formula	symmetry	case	theory	remark	result	observed
LaNbO4	P2/c, no. 13	-	r2SCAN	-	magnetic moment 0.00 Bohr magnetons per atom	-
TlLaTeSe(100) surface	F-43m, no. 216	-	r²SCAN+rVV10	-	surface energy σ 0.41 J/m^2	-
Sn3SbAs2	I4/mmm, no. 139	-	r²SCAN+rVV10	-	cell volume per atom 25.2 Å3/atom	-
CdAs	Pbca	temperature: 300, bands: hse06, carriers: holes, doping: 19	strained cells' levels (r²SCAN, without spin-orbit coupling)	-	DP constant for holes 1.5 eV	-
Ge4SiO4Se6	I-4, no. 82	-	r2SCAN	-	shear modulus of elasticity 10 GPa; modulus of elasticity in tension 24 GPa	-
HfTa2N	Immm, no. 71	-	rev-vdW-DF2	-	magnetic moment 0.00 Bohr magnetons per atom	-
Ba3Be4Si4B4O21	Pc	-	r2SCAN	-	compression modulus 115 GPa	-
HfTeSe2	P21/m	-	vdW-DF-cx	-	magnetic moment 0.00 Bohr magnetons per atom	-
LiMnF3	P3c1, no. 158	-	r²SCAN+U, at 0 K, by one route	-	spontaneous polarization 56.5 μC cm⁻²	-
La9Bi7O16Se8	Amm2, no. 38	-	HSE06	-	magnetic moment 0.00 Bohr magnetons per atom	-
Ca3Bi2Te6	R-3m	-	r²SCAN+rVV10	-	compression modulus 34 GPa	-
NOF3	R3m, no. 160	-	HSE06+D3	-	cell volume per atom 16.9 Å3/atom	-
TlBa6Zr6SbO21(21-31) surface	R-3, no. 148	-	r2SCAN	-	surface energy σ 1.13 J/m^2	-
(C2H6)(CH4)(HCl)2(PBrF2)	P-1, no. 2	-	G0W0 from r²SCAN	-	theoretical G0W0 direct quasiparticle gap 8.73 eV	-
InCr2Te4(100) surface	Fd-3m, no. 227	-	r2SCAN	-	surface energy σ 0.38 J/m^2	-
zinc-blende CdSe(331) surface	F-43m, no. 216	-	r2SCAN	may be polar	surface energy σ 0.53 J/m^2	-
ScGaTi4Nb2O16	P2	-	r²SCAN with the gap of HSE06, with independent particles	-	film k at 193 nm 1.68; film refractive index at 193 nm 2.33	-
VSi2	Ccce	-	r2SCAN	-	cell volume per atom 12.5 Å3/atom	VSi2 (P6422): volume = 12.82 Å³/atom (diffraction)
TlAuS	Pmma	-	G0W0 from r²SCAN (with r²SCAN's spin-orbit coupling added)	-	theoretical direct QP gap (G₀W₀+SOC) 0.82 eV; theoretical direct QP gap minus fundamental QP gap (G_0W_0, SOC included) 0.18 eV	-
AlRhO3	R-3	-	r2SCAN	-	enthalpy of formation -2.02 eV per atom	-
AgCuVO4	Pnma, no. 62	temperature: 300	HSE06	without scattering by spins	HSE06 BTE lattice thermal conductivity κL in the best-conducting direction at room temperature 1.68 W/m-K; average isotopically pure lattice thermal conductivity at room temperature (BTE, HSE06) 1.55 W/m-K; phonon thermal conductivity along a at room temperature from the BTE with HSE06 force constants 1.64 W/m-K; κph,b (300 K, HSE06 BTE) 1.68 W/m-K; HSE06 κph(300 K) along the crystallographic c axis from the Peierls–Boltzmann equation 1.29 W/m-K	-
Mo2Tc2C	R-3m	-	r2SCAN	-	enthalpy of formation 0.05 eV per atom	-
Cu2ZnNiO4	P4_122, no. 91	-	r²SCAN+U	-	mass per unit volume 6.72 g/cc	-
Zn7Al2O14H14Br6F4	P-1, no. 2	-	r²SCAN+rVV10 with independent particles and HSE06's gap	-	polarization anisotropy of the absorption onset 2.99 eV; high-frequency dielectric constant ε∞ in the independent-particle approximation 3.65; theoretical maximum solar cell efficiency for a film 500 nm thick 6.1 %	-